At the HSE06 level, tetragonal Cs₂SeI₄ in I4/mmm (biaxial ε_∥ = +1.2%, (001) plane) shows an atomic volume of 54.9 Å³ per atom.
At the PET-MAD-S 1.6 (machine-learned potential) level, orthorhombic Sn₂Si₂Ge₃C in Cmm2 shows an atomic volume of 21.2 Å³ per atom.
According to BEEF-vdW, cubic PdPtIn₂ in Fm3̄m has a lowest optical phonon frequency at Γ (imaginary shown as negative) of 76.88 cm⁻¹.
At the HSE06 level, tetragonal Al₂SiSe in I4̄2d (fixed Al₂SiTe cell) shows a calculated direct band gap of 1.988 eV.
According to HSE06, rhombohedral CdScAsSe in R3m (fixed CdYAsSe cell) has a calculated bandgap energy of 2.22 eV.
At the optB86b-vdW level, rhombohedral CdAlSbSe in R3m (fixed CdAlSbS cell) shows a calculated bandgap energy of 0.58 eV.
According to PBEsol, LuAsO4 in I41/amd (at 6 GPa) (remark: without LO-TO splitting) has a maximum zone-center phonon frequency (no LO-TO splitting) of 902 cm⁻¹. Experimentally, LuAsO4 (I41/amd) at ambient pressure has a highest zone-centre phonon of 905 cm⁻¹ (polarised Raman).
According to PET-OMat-S (machine-learned potential), rhombohedral LiN₃ in R3̄m (remark: without LO-TO splitting) has a maximum zone-center phonon frequency (no LO-TO splitting) of 2266 cm⁻¹. Experimentally, LiN3 (C2/m) has a highest zone-centre phonon of 2092 cm⁻¹ (infrared-active asymmetric azide stretch).
According to MS1, rhombohedral NbMo₂CrO₆ in R3 (fixed VMo₂CrO₆ cell) (remark: doubtful: the run may have ended in a false, metastable or unconverged electronic or spin state) has a total magnetic moment per atom of 0.00 μ_B/atom.
At the SevenNet-0 (machine-learned potential) level, hexagonal ZrS in P6̄2m shows a lowest optical phonon frequency at Γ (imaginary shown as negative) of -86.51 cm⁻¹.
At the LDA level, WMoN in C2/m shows a DOS near E_F (about ±0.2 eV) of 0.539 states/eV per atom.
According to LDA, rhombohedral Cs₂SN₂ in R3̄m has an electron effective mass of 0.79 mₑ.